Computed values

| Crystal | Symmetry | System | Method | Remark | Result | expt. |
|---|---|---|---|---|---|---|
| cubic niobium monoxide | Pm-3m, #221 | at 7.5 GPa | DFT-PBEsol | - | average volume per atom 11.9 Å3/atom | NbO (Pm-3m) at ambient pressure: volume = 12.44 Å³/atom (diffraction) |
| tetragonal CaMgS2 | P4/mmm, #123 | - | PET-MAD-S 1.6 (machine-learned potential) | - | bulk elastic modulus 68 GPa | - |
| tetragonal Sr2Cu2InSi | P4mm, #99 | - | PET-OMat-S (machine-learned potential) | - | elastic modulus C44 18.67 GPa; VRH Poisson's ratio 0.277; longitudinal sound velocity v_l (polycrystalline) 3.678 km/s; S-wave velocity of the polycrystalline material 2.043 km/s; Debye temperature from elastic constants 233.6 K | - |
| monoclinic MgZn2CdSTe3 | Pm, #6 | - | GW (G0W0@r2SCAN) | - | calculated E_gap 1.96 eV | - |
| 2H-tungsten diselenide | P63/mmc, #194 | +1.5% biaxial strain in the (0001) plane | PET-OMat-S+D3(BJ) (machine-learned potential) | - | average volume per atom 20.4 Å3/atom | unstrained WSe2 (P63/mmc): volume = 20.15 Å³/atom (diffraction) |
| trigonal Ca2Ga2Se5 | P-3m1, #164 | - | optPBE-vdW | - | formation energy per atom -1.22 eV atom⁻¹ | - |
| AuGaSe2 | C2/m | - | DFT-PBEsol | - | average volume per atom 23.3 Å3/atom | - |
| orthorhombic YMoO3 | Pnma, #62 | +2.4% uniaxial strain along [001] | DFT-PBEsol | not the ground state; doubtful | elastic strain energy 3.696 meV atom⁻¹; longitudinal stress in uniaxial tension (+) or compression (−) 4.313 GPa | - |
| CuInAl2Ga2O8 | Imm2 | - | MACE-MPA-0 (machine-learned potential) | - | shear modulus (VRH average) 63.63 GPa; Hill Young's modulus E_H 168.8 GPa; Γ-point frequency of the computational cell's topmost phonon branch 694.4 cm^-1; ΔE_mix vs. F-43m CuInAl4O8 and F-43m CuInGa4O8 4.621 meV atom⁻¹; VRH Poisson's ratio 0.326; longitudinal sound velocity v_l (polycrystalline) 6.698 km/s | - |
| KRbSrCd2S4 | Cm | - | DFT-r2SCAN | - | average distance from Rb to its 14 nearest neighbors 3.766 Å; average distance from K to its 14 nearest neighbors 3.758 Å | - |
| Sc2TeSe3 | P1 | -3% biaxial strain in the (010) plane | DFT-PBEsol | - | frequency of the lowest Γ-point optical mode (negative values denote imaginary frequencies) 48.18 cm^-1 | - |
| In4TeSe2S | Cm | -4.5% biaxial strain in the (100) plane, other dimensions held | rVV10 | - | elastic strain energy 34.62 meV atom⁻¹; mean in-plane stress (negative in compression) -4.348 GPa | - |
| orthorhombic GaBNP | Pmc21, #26 | -1.2% uniaxial strain along [100] | DFT-r2SCAN | - | elastic strain energy 1.746 meV atom⁻¹; longitudinal stress in uniaxial tension (+) or compression (−) -3.790 GPa | - |
| tetragonal YPO2F2 | P-4m2, #115 | - | DFT-HSE06 | - | electronic density of states near the Fermi level (within about 0.2 eV) 0.091 states/eV per atom | - |
| CdHgZn2S4 | P-42m | - | DFT-PBEsol | doubtful | average high-frequency dielectric constant 7.199; direction-averaged lattice contribution to the thermal conductivity at room temperature 4.250 W/m·K; lattice thermal conductivity perpendicular to the c axis at room temperature 4.652 W/m·K; κ_L,c(300 K) 3.446 W/m·K; mean phonon thermal conductivity κ_ph at room temperature, excluding phonon-isotope scattering 4.395 W/m·K; mean long-wavelength refractive index 2.683 | - |
| hexagonal manganese diselenide | P63/mmc, #194 | - | optB88-vdW | not the ground state | spin polarization ratio near the Fermi energy -34.49 %; largest on-site spin moment 2.212 μB | MnSe2 (cubic, Pa-3): ordered moment = 5 μB (for Mn, 4.2 K) |